Computed values

Compound; Space group; System; Functional; Remark; Result; expt.
Mg4RhCu3; P4/mmm; -; DFT-r2SCAN; -; density of states within about 0.4 eV of the Fermi level 0.379 states/eV per atom; -
Ba2 Ga4 In3 Zn1; P-4m2; neutral In vacancy (4-fold site), 30-atom host supercell; DFT-HSE06; -; density of states within about 0.4 eV of the Fermi level 0.315 states/eV per atom; -
In2 Mg9 Sn1; P4/mmm; -; DFT (LDA); -; density of states within about 0.4 eV of the Fermi level 0.370 states/eV per atom; -
Ta2Pd3; I4/mmm; V substituting for Ta, 1 in 10; DFT-HSE06; -; density of states within about 0.4 eV of the Fermi level 0.541 states/eV per atom; -
RuRh8; I4/mmm; -; DFT-PBEsol; -; density of states within about 0.4 eV of the Fermi level 1.196 states/eV per atom; -
L12 PdCu3; Pm-3m; Ag substituting for Pd, 1 in 8; SG4; -; density of states within about 0.4 eV of the Fermi level 0.338 states/eV per atom; -
YPt2Ge2; Cmme; -; DFT-PBEsol; -; density of states within about 0.4 eV of the Fermi level 0.509 states/eV per atom; -
Co2 Ge2 Ni1; P-6m2; Pd at the Ni position, 1 in every 6 substituted; DFT-PBEsol; not the ground state; "density of states within about 0.4 eV of the Fermi level 0.852 states/eV per atom; spin polarisation near the Fermi level -41.15 %; net spin moment of the cell 9.77 μB; largest spin moment on one atom 0.852 μB"; -
Al1 Co2 Ta1; Fm-3m; -; DFT (LDA); -; "density of states within about 0.4 eV of the Fermi level 0.799 states/eV per atom; spin polarisation near the Fermi level -6.07 %; largest spin moment on one atom 0.662 μB"; ordered moment 0.75 μB (for Co)
Fe3 Ni5 Pt2; P2/m; -; DFT-PBEsol; -; "density of states within about 0.4 eV of the Fermi level 1.026 states/eV per atom; spin polarisation near the Fermi level -40.90 %; largest spin moment on one atom 2.741 μB"; -
Ni1 Ru2 W1; P4/mmm; Au at the Ni position, 1 in every 8 substituted; DFT-r2SCAN; -; density of states within about 0.4 eV of the Fermi level 0.667 states/eV per atom; -
Cu7 O12 Y1; Im-3; neutral Cu vacancy (6-fold site), 40-atom host supercell; DFT (LDA); -; density of states within about 0.4 eV of the Fermi level 0.476 states/eV per atom; -
ordered Sn0.5Si0.3Ge0.2; Cm; -; AM05; -; density of states within about 0.4 eV of the Fermi level 0.082 states/eV per atom; -
Ni4 Ru1 Si10; C2/m; -; DFT-PBEsol; -; density of states within about 0.4 eV of the Fermi level 0.265 states/eV per atom; -
Co1 Pd1 Zn6; P4/mmm; -; MS-PBEl; -; density of states within about 0.4 eV of the Fermi level 0.468 states/eV per atom; -
L12 Pt3Al; -; Sn at the Al position, 1 in every 8 substituted; AM05; -; density of states within about 0.4 eV of the Fermi level 0.580 states/eV per atom; -